DFT results

TaTe2, sheet; DFT (LDA); electronic density of states near the Fermi level (within about 0.2 eV) 1.019 states/eV per atom
FeGe$_2$LaPt (I$\bar{4}$m2), +3% (001) biaxial strain; DFT-PBE; electronic density of states near the Fermi level (within about 0.2 eV) 0.756 states/eV per atom; spin polarisation near the Fermi level -35.43 %; largest atomic spin magnetic moment 2.270 μB; E$_{strain}$ 13.97 meV atom⁻¹; mean in-plane stress σ$_∥$ (positive = tensile) 4.161 GPa
Heusler FeRu$_2$Si; DFT-r2SCAN; electronic density of states near the Fermi level (within about 0.2 eV) 0.454 states/eV per atom; mean Fermi speed 4.165 10⁵ m/s; spin polarisation near the Fermi level 74.24 %; largest atomic spin magnetic moment 3.192 μB [experiment: ordered moment 3.7 μB (Heusler, L21/B2, for Fe, 4.2 K)]
hcp yttrium (P6$_3$/mmc); DFT-PBEsol (remark: doubtful); electronic density of states near the Fermi level (within about 0.2 eV) 1.938 states/eV per atom
NiAs-type chromium antimonide (P6$_3$/mmc); DFT (LDA); electronic density of states near the Fermi level (within about 0.2 eV) 0.669 states/eV per atom; mean Fermi speed 3.746 10⁵ m/s; spin polarisation near the Fermi level 26.17 %; largest atomic spin magnetic moment 2.344 μB [experiment: ordered moment 2.5 μB (for Cr, 5 K, neutron powder diffraction)]
bismuth thallium aluminum oxide Bi2TlAlO6 (#123); DFT-PBE (remark: doubtful); electronic density of states near the Fermi level (within about 0.2 eV) 0.097 states/eV per atom
Al$_4$Ba (I4/mmm); DFT-PBEsol; electronic density of states near the Fermi level (within about 0.2 eV) 0.269 states/eV per atom
FePt2Ni (P4/mmm), +1.2% uniaxial strain along [001]; DFT-PBE; electronic density of states near the Fermi level (within about 0.2 eV) 1.095 states/eV per atom; mean Fermi speed 3.524 10⁵ m/s; spin polarisation near the Fermi level -46.94 %; largest atomic spin magnetic moment 2.963 μB; E$_{strain}$ 1.138 meV atom⁻¹; uniaxial stress σ (positive in tension) 2.288 GPa
C$_2$GeMn$_6$Zn (P4/mmm), under +4.5% shear between [100] and [001]; DFT-PBEsol; electronic density of states near the Fermi level (within about 0.2 eV) 0.763 states/eV per atom; spin polarisation near the Fermi level -41.64 %; largest atomic spin magnetic moment 2.175 μB; E$_{strain}$ 4.415 meV atom⁻¹; shear stress 3.069 GPa
AgBr$_6$K$_2$W (Fm$\bar{3}$m), under an applied pressure of 2 GPa; vdW-DF-C09; electronic density of states near the Fermi level (within about 0.2 eV) 1.088 states/eV per atom
PbSiSn$_2$ (R3m), uniaxially strained by +2% along [0001]; PBEsol+D3; electronic density of states near the Fermi level (within about 0.2 eV) 0.134 states/eV per atom
GeNiPt$_3$Si$_3$ (Pm), under an applied pressure of 7.5 GPa; DFT-PBE; electronic density of states near the Fermi level (within about 0.2 eV) 0.264 states/eV per atom
Co$_2$Si$_2$Y (I4/mmm); DFT-PBEsol; electronic density of states near the Fermi level (within about 0.2 eV) 0.583 states/eV per atom
As$_2$B$_3$InN$_2$ (P3m1); AM05; electronic density of states near the Fermi level (within about 0.2 eV) 0.065 states/eV per atom
Ni3Au3InSn (Pmm2); DFT (LDA); electronic density of states near the Fermi level (within about 0.2 eV) 0.830 states/eV per atom; spin polarisation near the Fermi level -20.52 %; largest atomic spin magnetic moment 0.285 μB
Co$_4$GeMn$_2$Sb (R$\bar{3}$m), -3% (0001) biaxial strain; DFT-PBE; electronic density of states near the Fermi level (within about 0.2 eV) 0.643 states/eV per atom; spin polarisation near the Fermi level -21.92 %; largest atomic spin magnetic moment 2.970 μB
CN$_4$Ti$_4$V (R3m), uniaxially strained by -0.5% along [0001]; DFT-r2SCAN; electronic density of states near the Fermi level (within about 0.2 eV) 0.451 states/eV per atom
B2 AuCd (Pm$\bar{3}$m), +0.8% (001) biaxial strain; DFT-PBEsol; electronic density of states near the Fermi level (within about 0.2 eV) 0.241 states/eV per atom; mean Fermi speed 15.18 10⁵ m/s; E$_{strain}$ 0.159 meV atom⁻¹; mean in-plane stress σ$_∥$ (positive = tensile) 0.137 GPa
MnSi$_2$Sr (I4/mmm); DFT (LDA); electronic density of states near the Fermi level (within about 0.2 eV) 0.664 states/eV per atom; spin polarisation near the Fermi level -26.91 %; largest atomic spin magnetic moment 1.972 μB
GST124 (R$\bar{3}$m); DFT (LDA) (remark: doubtful); electronic density of states near the Fermi level (within about 0.2 eV) 0.326 states/eV per atom
aluminum (Fm$\bar{3}$m), uniaxially strained by -1% along [111]; DFT-r2SCAN; electronic density of states near the Fermi level (within about 0.2 eV) 0.361 states/eV per atom; mean Fermi speed 15.34 10⁵ m/s
C$_3$Si$_5$ (Cm), -2.4% (001) biaxial strain; DFT-PBEsol; electronic density of states near the Fermi level (within about 0.2 eV) 0.124 states/eV per atom; E$_{strain}$ 12.84 meV atom⁻¹; mean in-plane stress σ$_∥$ (positive = tensile) -6.468 GPa
Zr6BSnSi (P-6); DFT-PBEsol; electronic density of states near the Fermi level (within about 0.2 eV) 0.719 states/eV per atom
NbP$_2$Ta (Pmm2), uniaxially strained by +0.5% along [100]; DFT-PBE; electronic density of states near the Fermi level (within about 0.2 eV) 0.182 states/eV per atom